Simulation summary

According to PBEsol, Au2Sc (I4/mmm) has a C13 of 102.1 GPa, a C33 of 257.9 GPa, a C44 of 64.29 GPa and a polycrystalline Poisson's ratio ν (Hill average) of 0.329.
At the PBEsol0 level, GaTlPAs (R3m) shows a calculated minimum direct band gap of 0.827 eV.
According to r²SCAN, Hf2Ge (I4/mcm) ((001) biaxial strain, ε = +1.2%) (remark: doubtful: the k-mesh, or the interpolation on it, may be too coarse) has a density of electronic states g(E) within roughly 0.2 eV on either side of the Fermi level of 0.301 states/eV per atom.
According to PET-OMAD-S (machine-learned potential), AlB2-type NbB2 (P6/mmm) (at 2 GPa) has a bulk modulus K of 257 GPa.
Experiment gives unstrained BeTe (zinc blende, F-43m) a band gap of 2.8 eV (300 K, indirect, optical reflection). At the GW (G0W0 from PBEsol) level, BeTe (F-43m) (+0.5% uniaxial strain along [111]) shows a calculated bandgap energy of 2.7 eV.
Measurements on BN (F-43m) find a band gap of 6.1 eV (cubic). According to WC, c-BN has a calculated bandgap energy of 4.4 eV.
Experimentally, CdSe (F-43m) has a Young's modulus of 53 GPa (film, on GaSb (211)B substrate, nanoindentation). Experimentally, unstrained CdSe (P63mc) has a hole mass of 0.6 m_e (density-of-states) and a shear modulus of 15.29 GPa (polycrystal, 295 K, from pulse-echo speeds of sound). According to PBEsol, cubic CdSe (F-43m) ((001) biaxial strain, ε = +0.5%) has a hole effective mass (harmonic mean over directions) of 0.127 m_0, a G_Hill of 15.46 GPa, an E_VRH of 42.08 GPa, a total energy per atom referenced to zero strain of 0.146 meV/atom and an average in-plane normal stress (+ tensile, − compressive) of 0.196 GPa.
According to PBEsol, ScAlN2 (P3m1) has a cell volume per atom of 12 Å3/atom.